DFT results

We ran r²SCAN on Mg3Y2Lu2Co2 (space group C2/m) (C2/m order with 75% unlike pairs) and found that its ρ_calc is 5.751 g cm⁻³, its mean nearest-neighbour distance is 2.728 Å, its unit cell dimension a is 16.23 Å, its length of lattice vector b is 7.340 Å, its cell length c is 7.415 Å and its angle β between the conventional lattice vectors a and c is 110.1 °.

We ran r²SCAN on Y4Rh2Co2BC (space group I4/mmm) (-1.5% uniaxial strain along [001], other dimensions held) and found that its net spin moment is 0.21 μ_B/atom.

When Cd2Hg3S2Te3 (space group Cm) is calculated with MGGAC, the mh* (harmonic average over directions) is 0.432 m0.

When Cu2CoI4 (space group Fmm2) is calculated with HLE16, the calculated VBM–CBM gap is 0.79 eV.

We ran GGA-PBEsol on YSn3 (space group I4/mmm) and found that its average volume per atom is 25.8 Å³ per atom.

We ran r2SCAN+D3(BJ) on laitakarite (Bi4Se3) (space group R-3m) (-1.2% uniaxial strain along [0001]) and found that its mean lateral strain ε_lat is 0.293 %.

When CdZnSnO4 (space group Pmma) (-2% uniaxial strain along [001]) is calculated with MS2, the calculated VBM–CBM gap is 0.84 eV.

We ran PET-MAD-S 1.6 (machine-learned potential) on CaLaCuSSe2 (space group Cmcm) and found that its frequency of the lowest Γ-point optical mode (negative values denote imaginary frequencies) is 60.40 1/cm.

We ran GGA-PBEsol on LiNO3 (space group R-3c) (+0.5% uniaxial strain along [1-100]) and found that its strain energy per atom is -0.002 meV per atom and its tension-positive uniaxial stress is 0.457 GPa.

Measurements on unstrained ZnTe (P63mc) find a volume of 27.59 Å³/atom (diffraction). We ran HSE on hexagonal ZnTe (space group P63mc) (+3% biaxial strain in the (11-20) plane) and found that its average volume per atom is 30.2 Å³ per atom.

We ran PET-OMat-S (machine-learned potential) on Mn2FePtNi8 (space group Cm) (+1.6% biaxial strain in the (100) plane, other dimensions held) and found that its strain energy per atom is 7.850 meV per atom and its average in-plane normal stress (+ tensile, − compressive) is 6.437 GPa.

When Pd9CuSn2 (space group P4/mmm) is calculated with PET-OMat-S (machine-learned potential), the average volume per atom is 15.8 Å³ per atom.